Relaxed structures from a DFT study of Br on O's site in LiTaO3 (R3c)

They can include metastable forms and reference structures, such as a clean host or a free molecule. Learned potentials proposed many of the starting structures, and made any amorphous part.

A periodic cell (BrLi16O47Ta16, charge +5), relaxed in DD-RSH-CAM with forces of up to 0.24 eV/Å left:
80
Lattice="5.1374 -8.8982 0 -5.1374 -8.8982 0 -5.1374 -2.9661 -9.201" pbc="T T T"
Li -5.105 -11.904 -9.197
Ta -5.157 -6.046 -8.577
Ta -5.144 -14.803 -8.471
Ta -7.648 -10.353 -8.544
Ta -2.616 -10.347 -8.511
O -4.272 -4.486 -7.609
O -4.246 -19.411 -7.48
O -4.073 -16.042 -7.488
O -1.614 -11.77 -7.489
O -6.785 -11.657 -7.477
O -4.222 -10.633 -7.508
O -7.094 -8.826 -7.499
O -4.098 -7.243 -7.53
O -6.707 -15.128 -7.442
O -1.53 -14.963 -7.438
O -4.614 -13.308 -7.444
O -1.936 -8.94 -7.435
Li -5.124 -17.629 -7.118
Li -2.735 -13.38 -6.964
Li -7.485 -13.463 -6.936
Li -5.127 -8.914 -6.922
Ta 0.076 -12.009 -6.795
Ta -2.517 -16.319 -6.211
Ta -5.2 -11.783 -6.186
Ta -2.632 -7.451 -6.178
Li -5.177 -14.774 -5.539
O -3.155 -14.71 -5.254
O -3.623 -17.532 -5.202
O -6.28 -13.121 -5.249
O -3.621 -12.107 -5.171
O -5.814 -10.29 -5.201
O -3.609 -8.732 -5.194
O -0.935 -7.685 -5.211
O -6.077 -7.578 -5.169
O -3.17 -5.889 -5.197
O -0.885 -12.858 -5.096
O 1.301 -11.844 -5.081
Li -2.562 -19.172 -4.541
Li 0.032 -14.825 -4.499
Li -2.922 -10.415 -4.424
Br -0.151 -11.564 -4.083
Ta -5.18 -8.859 -3.912
Ta -2.792 -13.416 -3.85
Ta 0.078 -8.554 -3.794
Ta -2.445 -4.595 -3.794
O -2.049 -11.75 -3.052
O 1.029 -10.102 -3.026
O -1.613 -18.03 -2.857
O -1.58 -14.541 -2.915
O 0.999 -13.667 -2.893
O -4.14 -10.11 -2.873
O -1.519 -9.128 -2.941
O -2.013 -2.964 -2.914
O -4.286 -13.488 -2.786
O -4.574 -7.404 -2.834
O 0.792 -7.25 -2.774
O -1.54 -5.859 -2.821
Li -5.155 -11.742 -2.393
Li -2.634 -7.49 -2.325
Li -2.44 -16.311 -2.249
Li 0.189 -12.091 -1.84
Ta -0.015 -14.836 -1.572
Ta -2.551 -10.371 -1.58
Ta 2.589 -10.383 -1.566
Ta 0.009 -5.905 -1.494
Li -5.118 -8.875 -0.99
O -3.575 -11.68 -0.654
O -3.152 -8.821 -0.654
O -1.072 -16.13 -0.637
O -0.599 -13.299 -0.589
O 1.544 -11.666 -0.608
O -0.931 -10.64 -0.622
O 1.946 -8.872 -0.596
O -3.548 -6.163 -0.558
O -0.926 -1.718 -0.629
O -0.973 -7.234 -0.544
O 1.614 -6.096 -0.501
O -0.72 -4.427 -0.546
Li -2.518 -13.298 -0.01
Li 2.444 -13.349 -0.016

A periodic cell (BrLi16O47Ta16, charge +4, net moment 1 μB), relaxed in DD-RSH-CAM with forces of up to 0.15 eV/Å left:
80
Lattice="5.1374 -8.8982 0 -5.1374 -8.8982 0 -5.1374 -2.9661 -9.201" pbc="T T T"
Li -2.639 -16.305 -9.159
Ta -2.725 -10.449 -8.724
Ta -5.123 -14.839 -8.5
Ta -7.672 -10.374 -8.503
Ta -5.126 -6.062 -8.521
O -1.537 -11.928 -7.659
O -4.034 -16.098 -7.563
O -4.179 -19.591 -7.483
O -6.726 -15.221 -7.478
O -1.542 -15.07 -7.452
O -4.583 -13.318 -7.519
O -6.666 -11.683 -7.538
O -7.097 -8.89 -7.462
O -4.044 -7.291 -7.532
O -4.257 -4.571 -7.526
O -4.097 -10.618 -7.444
Li -4.826 -17.766 -7.171
O -1.666 -9.217 -7.107
Li -7.424 -13.443 -7.035
Li -2.654 -13.436 -6.844
Li -5.086 -8.923 -6.823
Ta 0.297 -12.187 -6.372
Ta -2.565 -16.316 -6.183
Ta -5.186 -11.864 -6.194
Ta -2.615 -7.3 -6.051
Br -1.45 -10.301 -5.737
O -3.702 -17.593 -5.258
O -3.146 -14.783 -5.208
O -6.218 -13.173 -5.239
O -0.942 -13.061 -5.232
O -3.59 -12.214 -5.211
O -5.688 -10.346 -5.169
O -3.63 -8.645 -5.176
O -6.119 -7.638 -5.153
O -1.001 -7.568 -5.052
O -3.259 -5.836 -5.147
O -3.478 -3.136 -5.14
Li -5.114 -14.715 -4.732
Li -2.624 -19.21 -4.644
Li -0.057 -14.805 -4.493
Li -3.312 -10.586 -4.382
Ta -2.56 -13.345 -3.888
Ta -5.202 -8.816 -3.844
Ta -2.542 -4.426 -3.832
Ta 0.079 -8.696 -3.747
O -1.998 -11.73 -3.017
O 1.02 -10.164 -2.966
O -1.499 -14.596 -2.931
O -4.152 -13.569 -2.857
O 0.989 -13.541 -2.85
O -4.168 -10.121 -2.856
O -4.533 -7.34 -2.862
O -1.52 -5.736 -2.881
O -1.889 -2.913 -2.867
O -1.656 -17.983 -2.85
O -1.532 -9.079 -2.836
O 0.778 -7.311 -2.793
Li -2.423 -16.239 -2.422
Li -0.017 -11.803 -2.355
Li -5.048 -11.814 -2.301
Li -2.588 -7.444 -2.305
Ta 0.017 -14.784 -1.558
Ta 2.6 -10.453 -1.613
Ta -2.563 -10.358 -1.596
Ta -0.037 -5.882 -1.591
O -3.623 -11.671 -0.669
O -1.058 -16.094 -0.595
O -0.649 -13.312 -0.586
O 1.535 -11.668 -0.637
O -0.985 -10.659 -0.583
O 1.864 -8.867 -0.601
O -3.153 -8.823 -0.636
O -0.977 -7.199 -0.589
O -0.665 -4.401 -0.59
O -3.532 -6.147 -0.536
O 1.628 -6.075 -0.501
O -0.981 -1.683 -0.527
Li -5.094 -8.86 -0.376
Li -2.554 -13.19 -0.087
Li -0.122 -8.993 0.001

A periodic cell (BrLi16O47Ta16, charge +3), relaxed in DD-RSH-CAM with forces of up to 0.12 eV/Å left:
80
Lattice="5.1374 -8.8982 0 -5.1374 -8.8982 0 -5.1374 -2.9661 -9.201" pbc="T T T"
Li -2.62 -16.307 -9.173
Ta -2.598 -10.626 -8.604
Ta -5.124 -14.833 -8.508
Ta -7.681 -10.369 -8.501
Ta -5.115 -6.073 -8.537
O -1.457 -11.852 -7.699
O -4.028 -16.096 -7.576
O -6.659 -11.683 -7.552
O -4.262 -4.571 -7.571
O -4.164 -19.574 -7.487
O -6.721 -15.226 -7.481
O -1.537 -15.068 -7.467
O -4.566 -13.319 -7.529
O -7.093 -8.888 -7.461
O -4.029 -7.293 -7.536
O -4.093 -10.632 -7.438
Li -4.815 -17.767 -7.147
Li -7.473 -13.422 -6.996
O -1.623 -9.225 -6.977
Li -2.598 -13.378 -6.877
Li -5.067 -8.929 -6.854
Ta 0.189 -12.2 -6.435
Ta -2.567 -16.299 -6.185
Ta -5.188 -11.86 -6.205
Ta -2.599 -7.314 -6.048
Br -1.346 -10.222 -5.535
O -3.704 -17.577 -5.265
O -6.238 -13.165 -5.267
O -0.989 -13.134 -5.275
O -3.166 -14.791 -5.199
O -3.597 -12.221 -5.217
O -5.684 -10.342 -5.176
O -3.631 -8.641 -5.173
O -6.117 -7.63 -5.159
O -3.266 -5.849 -5.158
O -3.562 -3.169 -5.185
O -0.994 -7.496 -5.014
Li -5.132 -14.682 -4.656
Li 2.456 -10.357 -4.678
Li -0.058 -14.794 -4.507
Li -3.347 -10.573 -4.439
Ta -2.562 -13.342 -3.89
Ta -5.207 -8.807 -3.842
Ta -2.546 -4.445 -3.844
Ta 0.078 -8.668 -3.736
O -1.972 -11.717 -3.045
O 1.011 -10.153 -2.986
O -1.5 -14.593 -2.929
O 0.976 -13.544 -2.861
O -4.16 -10.121 -2.872
O -4.524 -7.335 -2.87
O -1.498 -5.69 -2.882
O -1.912 -2.892 -2.935
O -1.656 -17.966 -2.844
O -4.136 -13.56 -2.843
O -1.513 -9.04 -2.788
O 0.806 -7.288 -2.793
Li -0.011 -11.805 -2.369
Li -2.43 -16.225 -2.304
Li -5.075 -11.818 -2.296
Li -2.551 -7.385 -2.285
Ta 0.02 -14.781 -1.564
Ta 2.601 -10.467 -1.638
Ta -2.569 -10.351 -1.602
Ta 0.066 -5.91 -1.515
O -3.598 -11.688 -0.681
O 1.532 -11.679 -0.657
O -1.054 -16.079 -0.604
O -0.647 -13.31 -0.59
O -0.982 -10.655 -0.59
O 1.877 -8.911 -0.605
O -3.173 -8.839 -0.623
O -0.985 -7.205 -0.6
O -3.521 -6.147 -0.553
O -0.649 -4.423 -0.578
O -0.959 -1.758 -0.613
O 1.654 -6.138 -0.467
Li -5.148 -8.89 -0.257
Li -2.557 -13.254 -0.076
Li -0.104 -8.966 -0.019

A periodic cell (BrLi16O47Ta16, charge +2, net moment 1 μB), relaxed in DD-RSH-CAM with forces of up to 0.11 eV/Å left:
80
Lattice="5.1374 -8.8982 0 -5.1374 -8.8982 0 -5.1374 -2.9661 -9.201" pbc="T T T"
Li -2.624 -16.318 -9.167
Ta -2.576 -10.566 -8.556
Ta -5.13 -14.828 -8.494
Ta -7.689 -10.384 -8.489
Ta -5.135 -6.065 -8.53
O -1.474 -11.827 -7.679
O -4.066 -16.117 -7.553
O -4.306 -4.549 -7.581
O -4.16 -19.585 -7.497
O -6.738 -15.147 -7.493
O -1.57 -15.069 -7.483
O -4.541 -13.32 -7.518
O -6.659 -11.688 -7.536
O -4.121 -10.644 -7.465
O -7.099 -8.883 -7.47
O -4.06 -7.269 -7.534
O -1.784 -8.95 -7.398
Li -4.94 -17.795 -7.157
Li -7.513 -13.42 -6.941
Li -2.594 -13.38 -6.874
Li -5.08 -8.919 -6.86
Ta 0.166 -12.197 -6.393
Ta -2.584 -16.313 -6.175
Ta -5.172 -11.867 -6.194
Ta -2.565 -7.352 -6.077
Br -1.175 -10.252 -5.419
O -0.985 -13.2 -5.272
O -3.66 -17.578 -5.216
O -3.18 -14.793 -5.203
O -6.211 -13.164 -5.245
O -3.57 -12.195 -5.209
O -5.693 -10.342 -5.189
O -3.627 -8.647 -5.193
O -6.11 -7.636 -5.173
O -3.236 -5.853 -5.191
O -3.544 -3.185 -5.194
O -0.977 -7.485 -5.036
Li -5.128 -14.696 -4.635
Li 2.484 -10.372 -4.633
Li -0.027 -14.825 -4.523
Li -3.234 -10.528 -4.47
Ta -2.561 -13.351 -3.88
Ta -5.192 -8.82 -3.857
Ta -2.551 -4.46 -3.846
Ta 0.071 -8.695 -3.723
O -1.976 -11.785 -2.955
O -1.64 -17.99 -2.867
O -1.515 -14.617 -2.921
O -4.159 -13.563 -2.866
O 0.964 -13.555 -2.878
O 1.01 -10.152 -2.947
O -4.129 -10.13 -2.9
O -4.514 -7.338 -2.894
O -1.515 -5.707 -2.879
O -1.938 -2.896 -2.933
O -1.519 -9.028 -2.762
O 0.79 -7.28 -2.802
Li -2.445 -16.265 -2.259
Li -5.091 -11.813 -2.317
Li -0.004 -11.823 -2.349
Li -2.559 -7.389 -2.271
Ta 0.012 -14.798 -1.568
Ta -2.564 -10.367 -1.588
Ta 2.591 -10.442 -1.611
Ta 0.058 -5.913 -1.52
O -3.601 -11.684 -0.666
O -1.038 -16.114 -0.645
O -0.633 -13.315 -0.588
O 1.542 -11.681 -0.638
O -0.964 -10.643 -0.587
O 1.91 -8.875 -0.624
O -3.177 -8.848 -0.613
O -0.981 -7.204 -0.592
O -3.521 -6.16 -0.565
O -0.655 -4.414 -0.592
O -0.953 -1.742 -0.617
O 1.65 -6.13 -0.496
Li -5.15 -8.896 -0.219
Li -2.559 -13.265 -0.041
Li -0.052 -8.94 -0.003

A periodic cell (BrLi16O47Ta16, charge +1), relaxed in DD-RSH-CAM with forces of up to 0.14 eV/Å left:
80
Lattice="5.1374 -8.8982 0 -5.1374 -8.8982 0 -5.1374 -2.9661 -9.201" pbc="T T T"
Li -2.627 -16.318 -9.165
Li -5.127 -11.869 -9.192
Li -2.528 -7.431 -9.133
Ta -5.134 -14.824 -8.489
Ta -7.699 -10.392 -8.489
Ta -2.531 -10.406 -8.47
Ta -5.151 -6.065 -8.542
O -1.473 -11.769 -7.639
O -4.327 -4.537 -7.612
O -4.166 -19.58 -7.508
O -4.098 -16.133 -7.538
O -6.737 -15.091 -7.498
O -1.599 -15.067 -7.506
O -4.52 -13.313 -7.522
O -6.662 -11.687 -7.535
O -4.14 -10.633 -7.48
O -7.104 -8.878 -7.485
O -1.937 -8.844 -7.538
O -4.115 -7.254 -7.523
Li -5.06 -17.809 -7.102
Li -7.532 -13.427 -6.887
Li -2.59 -13.365 -6.9
Li -5.104 -8.911 -6.851
Ta 0.147 -12.207 -6.391
Ta -2.597 -16.324 -6.178
Ta -5.156 -11.864 -6.204
Ta -2.538 -7.419 -6.138
O -0.98 -13.256 -5.291
Br -1.072 -10.342 -5.269
O -3.628 -17.587 -5.187
O -3.192 -14.802 -5.209
O -6.183 -13.157 -5.241
O -3.549 -12.181 -5.219
O -5.699 -10.345 -5.196
O -3.617 -8.667 -5.205
O -6.104 -7.644 -5.195
O -3.191 -5.877 -5.227
O -3.523 -3.207 -5.23
O -0.955 -7.532 -5.088
Li -5.135 -14.723 -4.627
Li 2.509 -10.396 -4.596
Li -5.125 -5.957 -4.557
Li -3.187 -10.511 -4.474
Ta -2.566 -13.367 -3.882
Ta -5.186 -8.827 -3.868
Ta -2.55 -4.459 -3.868
Ta 0.075 -8.705 -3.706
O -1.628 -17.996 -2.881
O -1.531 -14.631 -2.916
O -4.178 -13.551 -2.896
O 0.954 -13.562 -2.909
O -1.986 -11.818 -2.923
O -4.118 -10.136 -2.911
O 1.018 -10.137 -2.903
O -4.51 -7.338 -2.915
O -1.524 -5.727 -2.905
O -1.968 -2.901 -2.938
O 0.785 -7.253 -2.832
O -1.518 -9.016 -2.745
Li -5.123 -11.807 -2.336
Li 0.009 -11.827 -2.33
Li -2.567 -7.393 -2.261
Li -2.469 -16.28 -2.191
Ta 0.015 -14.797 -1.581
Ta -2.565 -10.386 -1.573
Ta 2.58 -10.385 -1.563
Ta 0.037 -5.912 -1.543
O -3.588 -11.701 -0.657
O -1.018 -16.103 -0.645
O -0.606 -13.298 -0.609
O 1.557 -11.673 -0.617
O -0.95 -10.629 -0.591
O -3.186 -8.858 -0.61
O 1.961 -8.843 -0.618
O -0.989 -7.201 -0.601
O -3.512 -6.164 -0.589
O 1.625 -6.137 -0.552
O -0.673 -4.402 -0.621
O -0.932 -1.725 -0.621
Li -5.161 -8.884 -0.165

A periodic cell (BrLi16O47Ta16, net moment 1 μB), relaxed in DD-RSH-CAM with forces of up to 0.28 eV/Å left:
80
Lattice="5.1374 -8.8982 0 -5.1374 -8.8982 0 -5.1374 -2.9661 -9.201" pbc="T T T"
Li -2.565 -16.292 -9.13
Li -2.578 -7.413 -9.145
Ta -5.14 -14.833 -8.476
Ta -7.703 -10.404 -8.49
Ta -2.556 -10.395 -8.49
Ta -5.126 -5.917 -8.459
O -1.502 -11.782 -7.656
O -4.028 -4.501 -7.691
O -4.195 -19.627 -7.588
O -4.131 -16.153 -7.526
O -6.732 -15.091 -7.48
O -1.668 -15.119 -7.5
O -4.521 -13.315 -7.515
O -6.641 -11.679 -7.54
O -4.145 -10.619 -7.475
O -7.127 -8.905 -7.465
O -1.95 -8.843 -7.536
O -4.135 -7.207 -7.472
Li -5.065 -17.853 -7.123
Li -2.606 -13.397 -6.906
Li -5.125 -8.881 -6.875
Li -7.481 -13.389 -6.845
Ta 0.096 -12.324 -6.506
Ta -2.594 -16.306 -6.187
Ta -5.146 -11.859 -6.194
Ta -2.552 -7.425 -6.136
O -1.003 -13.327 -5.282
Br -0.973 -10.401 -5.284
O -3.532 -3.295 -5.256
O -3.625 -17.603 -5.183
O -3.235 -14.811 -5.19
O -6.17 -13.154 -5.237
O -3.531 -12.166 -5.223
O -5.719 -10.346 -5.192
O -3.616 -8.692 -5.201
O -6.107 -7.65 -5.191
O -3.186 -5.917 -5.177
O -0.958 -7.552 -5.087
Li 2.442 -10.428 -4.657
Li -5.156 -14.722 -4.568
Li -3.115 -10.48 -4.48
Li -5.131 -5.98 -4.543
Ta -2.554 -13.38 -3.89
Ta -5.194 -8.841 -3.865
Ta -2.59 -4.423 -3.893
Ta 0.087 -8.691 -3.725
O -1.62 -17.981 -2.855
O -1.54 -14.635 -2.9
O 0.938 -13.55 -2.895
O -4.176 -13.545 -2.899
O -1.974 -11.825 -2.928
O -4.117 -10.145 -2.921
O 1.026 -10.134 -2.892
O -4.519 -7.338 -2.914
O -1.523 -5.696 -2.901
O -1.976 -2.883 -2.933
O -1.518 -9.041 -2.783
O 0.758 -7.248 -2.824
Li -5.108 -11.817 -2.266
Li -0.004 -11.814 -2.337
Li -2.547 -7.402 -2.277
Li -2.5 -16.261 -2.188
Ta 0.023 -14.789 -1.574
Ta -2.559 -10.395 -1.579
Ta 2.571 -10.382 -1.563
Ta 0 -5.849 -1.532
O -3.589 -11.698 -0.684
O -3.163 -8.829 -0.674
O -1.021 -16.093 -0.638
O -0.618 -13.291 -0.606
O 1.569 -11.669 -0.598
O -0.944 -10.63 -0.593
O 1.938 -8.833 -0.626
O -0.997 -7.18 -0.605
O -3.514 -6.144 -0.583
O 1.618 -6.131 -0.553
O -0.627 -4.352 -0.579
O -0.927 -1.684 -0.6
Li -5.121 -8.824 -0.232
Li -0.009 -8.895 -0.012

A periodic cell (BrLi16O47Ta16, charge +4, atomic moments summing to 0.9 μB), relaxed in r2SCAN with forces of up to 0.21 eV/Å left:
80
Lattice="5.1374 -8.8982 0 -5.1374 -8.8982 0 -5.1374 -2.9661 -9.201" pbc="T T T"
Li -2.643 -16.274 -9.187
Li -5.13 -11.874 -9.193
Ta -5.137 -14.803 -8.496
Ta -7.695 -10.336 -8.481
Ta -2.597 -10.328 -8.459
Ta -5.167 -6.007 -8.522
O -4.09 -16.151 -7.577
O -6.741 -15.088 -7.503
O -4.53 -13.261 -7.543
O -6.752 -11.682 -7.494
O -1.523 -11.655 -7.503
O -4.211 -10.566 -7.455
O -1.892 -8.851 -7.499
O -7 -8.85 -7.505
O -4.116 -7.252 -7.542
O -4.405 -4.432 -7.501
O -4.226 -19.409 -7.407
O -1.603 -15.009 -7.425
Li -2.601 -13.3 -7.205
Li -5.15 -17.661 -6.956
Li -7.598 -13.433 -6.883
Li -5.08 -8.885 -6.848
Ta 0.131 -11.96 -6.385
Ta -2.573 -16.441 -6.233
Ta -5.184 -11.849 -6.207
Ta -2.59 -7.42 -6.204
O -3.487 -14.959 -5.253
O -1.051 -13.365 -5.343
O -3.669 -8.703 -5.268
O -3.645 -17.709 -5.239
O -6.159 -13.199 -5.246
O -3.522 -12.144 -5.2
O -5.792 -10.358 -5.17
O -0.965 -7.801 -5.185
O -6.145 -7.62 -5.151
O -3.153 -5.889 -5.232
O -3.57 -3.174 -5.141
O -0.894 -10.677 -4.817
Li -2.862 -10.348 -4.844
Li -0.27 -6.036 -4.694
Li 2.53 -10.405 -4.505
Li -5.068 -5.986 -4.549
Ta -2.858 -13.665 -4.103
Ta -5.148 -8.898 -3.884
Ta -2.512 -4.441 -3.895
Ta 0.059 -8.806 -3.769
Br -1.113 -11.803 -3.411
O -4.019 -10.214 -2.97
O -1.619 -17.984 -2.867
O -1.621 -14.575 -2.943
O 1.004 -13.683 -2.933
O -4.237 -13.499 -2.858
O 1.053 -10.172 -2.862
O -4.523 -7.372 -2.902
O 0.714 -7.324 -2.862
O -1.496 -5.789 -2.946
O -1.971 -2.925 -2.861
O -1.587 -9.064 -2.773
Li -2.586 -7.319 -2.39
Li -5.095 -11.806 -2.332
Li 2.617 -7.382 -2.19
Li 0.752 -12.062 -2.07
Ta -0.011 -14.833 -1.591
Ta 2.642 -10.294 -1.531
Ta -2.66 -10.189 -1.454
Ta -0.028 -5.918 -1.542
O -0.592 -13.19 -0.746
O -3.574 -11.689 -0.67
O -1.062 -16.1 -0.635
O -1.012 -10.546 -0.552
O 1.93 -8.81 -0.57
O -1.044 -7.25 -0.595
O -3.535 -6.131 -0.562
O 1.602 -6.097 -0.562
O -0.709 -4.392 -0.585
O -0.875 -1.638 -0.552
O 1.636 -11.622 -0.535
O -3.374 -8.793 -0.504
Li 4.999 -8.811 -0.053
Li -2.534 -13.295 -0.042
